Nb₃Se₄S₂ (P3m1) by hybrid DFT (HSE06) → largest magnitude of the magnetisation integrated over one Nb-centred atomic sphere 0.59 μ_B
Fe₃Cr₂Ti(PO₄)₆ (P1) by hybrid DFT (HSE06) → largest magnitude of the magnetisation integrated over one Fe-centred atomic sphere 4.03 μ_B, largest magnitude of the magnetisation integrated over one Cr-centred atomic sphere 3.23 μ_B
blödite-type Na₂Fe(SO₄)₂·4H₂O by hybrid DFT (HSE06) → largest magnitude of the magnetisation integrated over one Fe-centred atomic sphere 3.51 μ_B
YbZn₃O₄ (Cmmm) by hybrid DFT (HSE06) → largest magnitude of the magnetisation integrated over one Yb-centred atomic sphere 0.21 μ_B
CuZn(SeO₃)₂ (P2₁/c) by hybrid DFT (HSE06) → largest magnitude of the magnetisation integrated over one Cu-centred atomic sphere 0.77 μ_B
Rb₃AgCo₂Cl₈ (P-3m1) by hybrid DFT (HSE06) → largest magnitude of the magnetisation integrated over one Co-centred atomic sphere 2.57 μ_B
RbNa₂SnF₈ (P2/m) by hybrid DFT (HSE06) → largest magnitude of the magnetisation integrated over one F-centred atomic sphere 0.48 μ_B
Rb₂CuV₂O₄(PO₄)₂ (P2₁/c) by hybrid DFT (HSE06) → largest magnitude of the magnetisation integrated over one Cu-centred atomic sphere 0.77 μ_B
Li3Tl3VCl8 (R-3m) by hybrid DFT (HSE06) → largest magnitude of the magnetisation integrated over one V-centred atomic sphere 2.53 μ_B
double perovskite La2CuIrO6 (P-1) by hybrid DFT (HSE06) → largest magnitude of the magnetisation integrated over one Cu-centred atomic sphere 0.75 μ_B, largest magnitude of the magnetisation integrated over one Ir-centred atomic sphere 0.54 μ_B; vs observed: ordered moment 0.69 μB (triclinic double perovskite, for Cu, 1.6 K, neutron powder diffraction), ordered moment 0.45 μB (triclinic double perovskite, for Ir, 1.6 K, neutron powder diffraction)
K₂FeNpO₆ (Fm-3m) by hybrid DFT (HSE06) → largest magnitude of the magnetisation integrated over one Fe-centred atomic sphere 4.04 μ_B
La₂ZnMnO₆ (R-3) by hybrid DFT (HSE06) → largest magnitude of the magnetisation integrated over one Mn-centred atomic sphere 2.62 μ_B
MnPtHfO₆ (P4₂nm) by hybrid DFT (HSE06) → largest magnitude of the magnetisation integrated over one Mn-centred atomic sphere 2.65 μ_B
Mn(SO₄)F (C2/c) by hybrid DFT (HSE06) → largest magnitude of the magnetisation integrated over one Mn-centred atomic sphere 3.35 μ_B
MgFeAlO₄ (P4₁22) by hybrid DFT (HSE06) → largest magnitude of the magnetisation integrated over one Fe-centred atomic sphere 3.88 μ_B, largest magnitude of the magnetisation integrated over one O-centred atomic sphere 0.15 μ_B
Ce2AgP2N (C2/m) by hybrid DFT (HSE06) → largest magnitude of the magnetisation integrated over one Ce-centred atomic sphere 0.93 μ_B
C₆H₁₀Cu₂N₂₀ (P2₁/c) by hybrid DFT (HSE06) → largest magnitude of the magnetisation integrated over one Cu-centred atomic sphere 0.69 μ_B
NH₄CoPO₄·H₂O (Pnma) by hybrid DFT (HSE06) → largest magnitude of the magnetisation integrated over one Co-centred atomic sphere 2.62 μ_B
Cs2ReO2S2 (C2/c) by hybrid DFT (HSE06) → largest magnitude of the magnetisation integrated over one Re-centred atomic sphere 0.28 μ_B
CrWF₆ (R-3) by hybrid DFT (HSE06) → largest magnitude of the magnetisation integrated over one Cr-centred atomic sphere 2.38 μ_B, largest magnitude of the magnetisation integrated over one W-centred atomic sphere 1.50 μ_B
Tl₂VBr₄F₂ (I4/mmm) by hybrid DFT (HSE06) → largest magnitude of the magnetisation integrated over one V-centred atomic sphere 0.75 μ_B
AgCoF₃ (C2/m) by hybrid DFT (HSE06) → largest magnitude of the magnetisation integrated over one Co-centred atomic sphere 2.62 μ_B
Fr2MnF4 (I4/mmm) by hybrid DFT (HSE06) → largest magnitude of the magnetisation integrated over one Mn-centred atomic sphere 4.23 μ_B
Cs₂NaMo₃F₁₂ (R-3m) by hybrid DFT (HSE06) → largest magnitude of the magnetisation integrated over one Mo-centred atomic sphere 1.69 μ_B